Computed values

tetragonal Hf3ZrO8 (#121) / HSE06@PBE / calculated bandgap energy: 6.40 eV
monoclinic In2Ga3Al3N8 (#6) / HSE06@PBE / calculated bandgap energy: 2.23 eV
GaAl4P5 (Imm2), +1% uniaxial strain along [010], other dimensions held / PBE+D3(BJ) / calculated bandgap energy: 1.56 eV
tetragonal Cd2HgTe3 (#119) / PBE / calculated bandgap energy: 0.21 eV
hexagonal RbAu5 (#191) / r2SCAN / calculated bandgap energy: 0.00 eV
tetragonal GaGeSbTe4 (#119) / PBEsol / calculated bandgap energy: 0.00 eV
hexagonal TiSiC2 (#186), +3% strain along [0001], no Poisson relaxation / PBE / calculated bandgap energy: 1.15 eV
hexagonal TaWMo2Se8 (#187), (0001) plane strained biaxially by -2.4%, remaining dimensions unchanged / PBE+D3(BJ) / calculated bandgap energy: 0.00 eV
trigonal Mg2ZnO3 (#164) / PBE / calculated bandgap energy: 2.89 eV
AgAlTe2 (P4/mmm), at 1 GPa / r2SCAN / calculated bandgap energy: 0.00 eV; vs observed: AgAlTe2 (I-42d) at ambient pressure: band gap = 2.35 eV
monoclinic ZrWSe4 (#10) / WC / calculated bandgap energy: 0.00 eV
tetragonal Cu2NF (#115), under 5 GPa / WC / calculated bandgap energy: 0.00 eV
WSSe, two-dimensional structure, uniaxial Δa/a0 = +4% at fixed transverse dimensions, with a the shortest lattice vector / GLLB-SC / calculated bandgap energy: 1.77 eV
monoclinic ScCu2GaO4 (#12) / LDA / calculated bandgap energy: 1.36 eV
alpha-Si3N4 (P31c), +3% biaxial strain in the (11-20) plane / HSE06@PBE / calculated bandgap energy: 6.01 eV; vs observed: unstrained Si3N4 (P31c): optical gap = 5.6 eV (powder, diffuse reflectance edge)
trigonal HfTi3Nb2N6 (#156), under 6 GPa / PBEsol / calculated bandgap energy: 0.00 eV
orthorhombic Zn3O2S (#44) / GW (G0W0 from PBE) / calculated bandgap energy: 1.48 eV
tetragonal Sc4AlN5 (#139), [100] axis strained uniaxially by +2% / PBE (remark: doubtful: the gap is so narrow that the bands may be crossed or inverted) / calculated bandgap energy: 0.04 eV
rhombohedral BaTiO3 / PBEsol / calculated bandgap energy: 2.28 eV; vs observed: BaTiO3 (P4mm): band gap = 3.3 eV
MgCd2ZnO4 (Amm2), -3.6% biaxial strain in the (001) plane / HSE06+D3(BJ) / calculated bandgap energy: 1.86 eV
W2Se3Te, two-dimensional structure, ε_biax = +2% in plane / LDA (VWN) / calculated bandgap energy: 1.20 eV
tetragonal In2PAs (#122), +1.5% strain along [001], no Poisson relaxation / HSE06 / calculated bandgap energy: 0.55 eV
BaY2Zr (P-6m2), +1% uniaxial strain along [1-100], other dimensions held / PBEsol / calculated bandgap energy: 0.00 eV
monoclinic WMo4As4P (#8), (001) plane strained biaxially by +2.4%, remaining dimensions unchanged / PBE / calculated bandgap energy: 0.00 eV